Calculated properties

crystal & space group & case & experimental value & theory & atomic volume [Å³ per atom] \\
\hline
LiNi2P2 & I4/mmm & +1.5% biaxial strain in the (001) plane & unstrained LiNi2P2 (I4/mmm): volume = 13.04 Å³/atom (diffraction) & SG4 & 12.8 \\
ordered Mg$_{0.2}$Cd$_{0.2}$Zn$_{0.6}$Se & Imm2 & - & - & DFT (PBEsol) & 24.2 \\
C$_2$Hf$_4$SZn & P$\bar{6}$m2 & - & - & DFT (PBEsol) & 15.3 \\
AsCsMg & P4/nmm & - & - & BEEF-vdW & 32.8 \\
ordered In$_{0.25}$Al$_{0.75}$As$_{0.75}$P$_{0.25}$ & P3m1 & - & - & DFT (PBEsol) & 23.4 \\
LiPd$_4$Sc$_3$ & Im$\bar{3}$m & - & - & DFT (PBEsol) & 16.5 \\
ordered V$_2$Se$_{0.75}$S$_{0.25}$ & I4mm & - & - & r2SCAN+D3(BJ) & 15.1 \\
YLuCo4Ge4 & Cmmm & - & - & DFT (LDA) & 14.7 \\
Pt$_3$Sn$_4$ & C2/m & - & - & DFT (r2SCAN) & 20.9 \\
Sc$_3$Zn & I4/mmm & - & - & DFT (r2SCAN) & 21.3 \\
As$_4$BeMgSi$_2$ & I$\bar{4}$ & - & - & DFT (r2SCAN) & 21.2 \\
CaIrSn & P4/nmm & +1.5% biaxial strain in the (001) plane & - & DFT (PBEsol) & 23.0 \\
NiRhZn$_4$ & I4/mmm & - & - & DFT (r2SCAN) & 15.6 \\
NiPt$_2$Ta & I4/mmm & - & - & DFT (r2SCAN) & 14.5 \\
CsTlHfF6 & P312 & - & - & DFT (PBEsol) & 23.7 \\
MgPt$_2$ScY & I$\bar{4}$m2 & - & - & HISS & 20.8 \\